{"compound": "monoclinic ordered Sn0.25Si0.25Ge0.5(001) surface", "space_group": "C2/m, #12", "system": "7.1 Å film with H-terminated surfaces", "method": "MACE-MPA-0 (machine-learned potential)", "excess energy per unit surface area vs. the bulk and free H2 molecules [J m-2]": 0.357}
{"compound": "rhombohedral AgGaSbCl", "space_group": "R3m, #160", "method": "GGA-PBE", "cell volume per atom [Å3/atom]": 29.4}
{"compound": "trigonal Nb4WCN4", "space_group": "P3m1, #156", "system": "S at the C position, 1 of 4 replaced", "method": "r2SCAN+SOC", "remark": "doubtful: it includes the strain energy of another functional's geometry", "energy of substitution [eV]": -0.14}
{"compound": "MnP-type RuP(100) surface", "system": "slab thickness = 11.0 Å", "method": "r2SCAN meta-GGA", "electronic density of states near the Fermi level (within about 0.2 eV) [states/eV per atom]": 0.666}
{"compound": "rhombohedral MnSnCl6", "space_group": "R3, #146", "system": "2D sheet, thickness of 2 layers", "method": "rev-vdW-DF2", "average nearest-neighbour interatomic distance [angstrom]": 2.480, "vertical distance between the top and bottom atoms [angstrom]": 8.733, "mean layer spacing [angstrom]": 5.889}
{"compound": "trigonal GaAl2As3", "space_group": "P3m1, #156", "system": "neutral vacancy on the Al sublattice (site 2 of 2), 24 atoms per supercell, pure elements as reference", "method": "DFT-LDA", "remark": "doubtful", "energy of formation [eV]": 3.78}
{"compound": "zinc-blende CuI", "system": "neutral vacancy on the I sublattice, 32-atom simulation cell, Cu-rich chemical potentials", "method": "PET-OMat-S (machine-learned potential)", "energy of formation [eV]": 2.01}
{"compound": "beta-SrSi2", "space_group": "I41/amd", "system": "(110) surface, 7.8 Å film", "method": "PBEsol+D3", "work function φ [eV]": 3.37}
{"compound": "α-GeSe", "system": "2D sheet, thickness of 3 layers", "method": "HSE06@PBE", "theoretical lowest direct bandgap [eV]": 1.437, "lab value": "GeSe (Pnma): smallest direct gap = 1.52 eV (nanostructure, 4 layers, diffuse reflectance)"}
{"compound": "tetragonal ordered Sn0.6Ge0.4(100) surface", "space_group": "P4/mbm, #127", "system": "slab thickness = 8.0 Å", "method": "GGA-PBE", "work function φ [eV]": 4.14}
{"compound": "tetragonal In(110) surface", "space_group": "I4/mmm, #139", "system": "slab thickness = 19.5 Å", "method": "MACE-MPA-0 (machine-learned potential)", "remark": "doubtful", "γ_surf [J m-2]": 0.36, "lab value": "In (I4/mmm): mean surface energy = 0.63 J/m² (generally measured just below the melting point)"}
{"compound": "tetragonal NaTaO3", "space_group": "P4/mbm, #127", "method": "MACE-MPA-0 (machine-learned potential)", "E_f [eV/atom]": -2.81, "lab value": "NaTaO3 (orthorhombic perovskite, Pnma): formation enthalpy = -1378 kJ/mol (powder, 298 K, oxide melt solution calorimetry with thermochemical cycle)"}
{"compound": "trigonal SnGe2", "space_group": "P3m1, #156", "system": "Mn at the Sn position (site 2 of 2), 1 of 8 replaced", "method": "r2SCAN meta-GGA", "remark": "doubtful: it includes the strain energy of another functional's geometry", "energy of substitution [eV]": 1.01}
{"compound": "triclinic Mo2CrWB16", "space_group": "P-1, #2", "method": "PW91", "remark": "doubtful: it includes the strain energy of another functional's geometry", "E_f [eV/atom]": -0.17}
{"compound": "ZrWC", "space_group": "P3m1", "system": "(11-20) surface, 4.7 Å film", "method": "r2SCAN meta-GGA", "work function φ [eV]": 3.32}
{"compound": "CuAu-ordered AlGaN2", "space_group": "P-4m2", "method": "GGA-PBE", "ε(0)": 9.6}
{"compound": "monoclinic ordered MgBr0.5Cl1.5", "space_group": "C2/m, #12", "system": "2D sheet, layer number N = 1", "method": "PBEsol+D3", "theoretical E_gap [eV]": 5.54}
{"compound": "cubic Li2PdGa", "space_group": "F-43m, #216", "method": "GGA-PBEsol", "cell volume per atom [Å3/atom]": 13.6}
{"compound": "orthorhombic PdNiGe", "space_group": "Pmn21, #31", "method": "MACE-MPA-0 (machine-learned potential)", "cell volume per atom [Å3/atom]": 13.8}
{"compound": "Al3In", "space_group": "R-3m", "system": "neutral In-on-Al antisite, under -1.5% of biaxial strain in the (111) plane, 36-atom cell", "method": "r2SCAN meta-GGA", "electronic density of states near the Fermi level (within about 0.4 eV) [states/eV per atom]": 0.414}
{"compound": "Sn5ZnO6", "space_group": "Pmm2", "system": "sheet, 2 layers", "method": "PBE+D3(BJ)", "average nearest-neighbour interatomic distance [angstrom]": 2.162, "vertical distance between the top and bottom atoms [angstrom]": 7.227, "mean layer spacing [angstrom]": 4.813}
{"compound": "Si5Ge7N16", "space_group": "P1", "system": "O substituting for N (site 10 of 16), 1 in 16", "method": "SevenNet-0 (machine-learned potential)", "energy of substitution [eV]": -1.51}
{"compound": "monoclinic SnPbGe2Se4", "space_group": "Pm, #6", "method": "r2SCAN+rVV10", "E_f [eV/atom]": -0.38}
{"compound": "C49 HfSi2(001) surface", "space_group": "Cmcm, #63", "system": "slab thickness = 9.1 Å", "method": "rev-vdW-DF2", "work function φ [eV]": 4.57, "lab value": "HfSi2 (Cmcm): work function = 4.51 eV (298 K)"}
{"compound": "tetragonal Ba3ZrSn2O9", "space_group": "P4/mmm, #123", "system": "neutral Li at an interstitial site, calculated in a cell of 30 atoms", "method": "r2SCAN meta-GGA", "largest host-atom relaxation distance [angstrom]": 0.349}
{"compound": "alpha-quartz GeO2(0001) surface", "space_group": "P3121, #152", "system": "slab thickness = 9.6 Å", "method": "r2SCAN meta-GGA", "E_vac − E_CBM [eV]": 4.80}
{"compound": "TiAl3-type TaGa3", "method": "GGA-PBE", "a [angstrom]": 3.831, "length of lattice vector c [angstrom]": 8.755, "ρ [g/cc]": 10.09, "average nearest-neighbour interatomic distance [angstrom]": 2.709, "average distance between Ga and its 12 nearest neighbours [angstrom]": 2.842, "lab value": "a = 3.796, c = 8.704 Å (D022)"}
{"compound": "tetragonal RuCuAl4", "space_group": "P4/nmm, #129", "system": "Mn at the Ru position, 1 of 4 replaced", "method": "MACE-MPA-0 (machine-learned potential)", "energy of substitution [eV]": 1.49}
{"compound": "trigonal HfZrCN", "space_group": "P3m1, #156", "system": "S at the N position, 1 of 9 replaced", "method": "DFT-LDA", "a [angstrom]": 3.191, "length of lattice vector c [angstrom]": 5.505, "⟨d⟩ from the doped site to its 6 NNs [angstrom]": 2.433, "lattice volume change on a per-atom basis [%]": 2.453}
{"compound": "δ-WN", "method": "GGA-PBEsol", "electronic density of states near the Fermi level (within about 0.4 eV) [states/eV per atom]": 0.515}
{"compound": "orthorhombic Ti2CoNiSi8", "space_group": "Cmmm, #65", "system": "neutral Si-on-Ti antisite, 24 atoms per supercell, pure elements as reference", "method": "rev-vdW-DF2", "remark": "doubtful: it includes the strain energy of another functional's geometry", "energy of formation [eV]": 3.56}
{"compound": "monoclinic Ta3Ge4Si2", "space_group": "C2, #5", "method": "optB86b-vdW", "remark": "doubtful: it includes the strain energy of another functional's geometry", "E_f [eV/atom]": -0.29}